Simulation summary

With DFT-HSE06, we obtain for CdZnSn2Sb4 (space group I-4, No. 82) a theoretical energy band gap of 0.36 eV. Calculations on BaCdSbF (space group P4/nmm, No. 129) with HSEsol yield a theoretical energy band gap of 0.84 eV. With DFT-r2SCAN, we obtain for VAlB4 (space group P6/mmm) a theoretical energy band gap of 0.00 eV. Calculations on Ca5Ga2As6 (space group Pbam, No. 55) with G0W0 with spin-orbit coupling yield a theoretical energy band gap of 0.94 eV. Calculations on NiVO4 (space group C2/m, No. 12) with DFT-HSE06 yield a theoretical energy band gap of 0.98 eV. Calculations on CuZn2GaTe4 (space group I-42m, No. 121) with DFT-HSE06 yield a theoretical energy band gap of 1.68 eV. With DFT-HSE06, we obtain for BeGaON (space group Pca21, No. 29) a theoretical energy band gap of 4.80 eV. With DFT-HSE06, we obtain for AgCuHgSiTe4 (space group I-4) a theoretical energy band gap of 1.09 eV. With DFT-HSE06, we obtain for Ho2AgO4 (space group Cmce) (remark: 4f levels left out) a theoretical energy band gap of 1.40 eV. Calculations on AgIn3As2Se2 (space group P-4m2, No. 115) with DFT-HSE06 yield a theoretical energy band gap of 0.45 eV. With DFT-HSE06, we obtain for RbDyO2 (space group R-3m, No. 166) (remark: 4f levels left out) a theoretical energy band gap of 5.08 eV. Calculations on Cu3ScSe3 (space group R-3, No. 148) with DFT-HSE06 yield a theoretical energy band gap of 1.78 eV. Calculations on BaMg2Si2O7 (space group C2/c) with DD-r2SCANH with spin-orbit coupling yield a theoretical energy band gap of 8.61 eV. With DFT-HSE06, we obtain for Cu2Al2TeSe3 (space group C2, No. 5) a theoretical energy band gap of 2.12 eV. Calculations on Ruddlesden–Popper Sr3Sn2O7 (space group Cmc21, No. 36) with r2SCANh yield a theoretical energy band gap of 4.11 eV. Calculations on HAsO2 (space group Pna21, No. 33) with DD-r2SCANH with spin-orbit coupling yield a theoretical energy band gap of 6.44 eV. With DFT-HSE06, we obtain for Ni6O7 (space group P1, No. 1) a theoretical energy band gap of 1.69 eV. In experiments on Ba2YGaTe5 (Cmc21), the band gap is 1.08 eV (powder, diffuse reflectance). With DFT-HSE06, we obtain for Ba2YGaTe5 (space group Cmc21, No. 36) a theoretical energy band gap of 1.08 eV. As measured, Cd2ZnSe3 (alloy, P63mc) has a band gap of 1.99 eV (295 K, photoluminescence). Calculations on Cd2ZnSe3 (space group Imm2, No. 44) with r2SCAN+rVV10 yield a theoretical energy band gap of 1.18 eV. Experimentally, NdScO3 (Pnma) has a band gap of 5.52 eV (film, ellipsometry). With DFT-r2SCAN, we obtain for NdScO3 (space group P63cm, No. 185) (remark: 4f levels left out) a theoretical energy band gap of 3.73 eV. Calculations on CsLuCdTe3 (space group Cmcm, No. 63) with DFT-r2SCAN yield a theoretical energy band gap of 1.91 eV. With G0W0 with spin-orbit coupling, we obtain for Ca2CdSe3 (space group Cc, No. 9) a theoretical energy band gap of 3.74 eV. With DFT-HSE06, we obtain for Sr3Ge2O7 (space group I4/mmm, No. 139) a theoretical energy band gap of 3.48 eV. With DFT-r2SCAN, we obtain for Pr2WC2 (space group P42/mnm, No. 136) (remark: 4f levels left out) a theoretical energy band gap of 0.00 eV. Calculations on β-KSiH3 with DFT-HSE06 yield a theoretical energy band gap of 3.14 eV. Calculations on Ba2GeP2 (space group P21/c, No. 14) with HSE06+D3 yield a theoretical energy band gap of 0.94 eV. With DFT-r2SCAN, we obtain for Nb2B3 (space group Cmcm, No. 63) a theoretical energy band gap of 0.00 eV. With DFT-HSE06, we obtain for RbYAs4O12 (space group C2/c, No. 15) a theoretical energy band gap of 5.23 eV. With vdW-DF-cx, we obtain for Hf2CuGa3 (space group Cm) a theoretical energy band gap of 0.00 eV. Calculations on InVO4 (space group Cmcm, No. 63) with HSE06+D3 yield a theoretical energy band gap of 4.85 eV. With DFT-HSE06, we obtain for Cu2Ga2TeSe3 (space group C2, No. 5) a theoretical energy band gap of 1.30 eV. Calculations on beta-Zn2P2O7 with DD-r2SCANH with spin-orbit coupling yield a theoretical energy band gap of 7.90 eV.